Calculated properties

In experiments on MgSb2O6 (P42/mnm), the volume is 10.97 Å³/atom (diffraction). MgSb2O6 (P4_2/mnm) was studied in DFT (r2SCAN), where its volume per atom equals 11.2 Å^3/atom.
Within DFT (r2SCAN), Ta3ZnSe6 (P6_322) is found to have a volume per atom of 20.6 Å^3/atom.
Within DFT (r2SCAN), Na2NdHSiO4 (I4/mcm) is found to have a volume per atom of 11.7 Å^3/atom.
Within DFT (r2SCAN), Pd2HoGe (Pnma) is found to have a volume per atom of 18.0 Å^3/atom.
Within r2SCAN+rVV10, Sr4Sb2Te (I-42d) is found to have a volume per atom of 35.1 Å^3/atom.
LaLiO2 (P2_1/c) was studied in DFT (r2SCAN), where its volume per atom equals 13.1 Å^3/atom.
Within DFT (r2SCAN), NaGa3Ge (P4/mmm) is found to have a volume per atom of 20.3 Å^3/atom.
Within r2SCAN+rVV10, 4H-InN (P63mc) is found to have a volume per atom of 15.5 Å^3/atom.
Within DFT (r2SCAN), Ni4GaSi7 (Cm) is found to have a volume per atom of 12.8 Å^3/atom.
Within r2SCAN+U, Al2NiO4 (Pnma) is found to have a volume per atom of 9.7 Å^3/atom.
Within DFT (r2SCAN), Zr26N27 (Fm-3m) is found to have a volume per atom of 12.2 Å^3/atom.
Within DFT (r2SCAN), TiAlLaBaO6 (P4mm) is found to have a volume per atom of 11.9 Å^3/atom.
ZnNi2Ge3 (C222_1) was studied in DFT (r2SCAN), where its volume per atom equals 14.3 Å^3/atom.
OsSi2P4 (P1) was studied in DFT (r2SCAN), where its volume per atom equals 16.2 Å^3/atom.
Within DFT (r2SCAN), ZnCu4Th (F-43m) is found to have a volume per atom of 15.4 Å^3/atom.
Y3ThN4 (Pm-3m) was studied in DFT (r2SCAN), where its volume per atom equals 15.4 Å^3/atom.
Within DFT (r2SCAN), OsCo2Ge4Te2 (P2_1/c) is found to have a volume per atom of 18.5 Å^3/atom.
Within DFT (r2SCAN), Rh16Ge15B (Pm) is found to have a volume per atom of 15.0 Å^3/atom.
PdNi3La2Sb4 (P-4m2) was studied in DFT (r2SCAN), where its volume per atom equals 21.3 Å^3/atom.
Within DFT (r2SCAN), ordered K0.25Na0.75 (P6_3/mmc) is found to have a volume per atom of 46.6 Å^3/atom.
Within r2SCAN+rVV10, Ta5S8 (C2/m) is found to have a volume per atom of 18.0 Å^3/atom.
As measured, Nb2O5 (C2/c) has a volume of 11.91 Å³/atom (diffraction). B-Nb2O5 was studied in hybrid DFT (HSE06), where its volume per atom equals 12.0 Å^3/atom.
SnAl2MgSb4 (I-4) was studied in DFT (r2SCAN), where its volume per atom equals 31.9 Å^3/atom.
Au7Li (I4/mmm) was studied in DFT (r2SCAN), where its volume per atom equals 17.0 Å^3/atom.
Within DFT (r2SCAN), Ca2BaH5F (P321) is found to have a volume per atom of 14.5 Å^3/atom.
Within r2SCAN+rVV10, RbCuZnS2 (I-4m2) is found to have a volume per atom of 20.5 Å^3/atom.
BiCe3O4 (P4/mmm) was studied in revTPSS, where its volume per atom equals 18.2 Å^3/atom.
Within DFT (r2SCAN), Pt2NiP6 (Pbca) is found to have a volume per atom of 15.0 Å^3/atom.
Within DFT (r2SCAN), In2Se (P63/mmc) is found to have a volume per atom of 28.1 Å^3/atom.
AsTe2 (C2/m) was studied in r2SCAN+D4, where its volume per atom equals 30.5 Å^3/atom.
Within DFT (r2SCAN), Mo8Si15P (P4mm) is found to have a volume per atom of 13.3 Å^3/atom.
Zr12Cs4C9O6 (P-3) was studied in r2SCAN+rVV10, where its volume per atom equals 25.8 Å^3/atom.